Simulation summary

| compound | symmetry | theory | result | observed |
|---|---|---|---|---|
| CaLa2ZrO6 | No. 14 | r2SCANh | calculated minimum vertical gap between the valence and conduction bands 5.87 eV; density 5.77 g/cm^3; signed distance to the hull of all other phases (positive above) -1 meV/atom | - |
| C5H8O4Se3 | No. 1 | r2SCAN+D3 | calculated minimum vertical gap between the valence and conduction bands 2.31 eV | - |
| KBa2Ta3O10 | No. 38 | HSE | calculated minimum vertical gap between the valence and conduction bands 3.72 eV | - |
| Tl3TaS4 | No. 173 | HSE | calculated minimum vertical gap between the valence and conduction bands 3.72 eV | Tl3TaS4 (I-43m): band gap 2.7 eV (optical absorption edge) |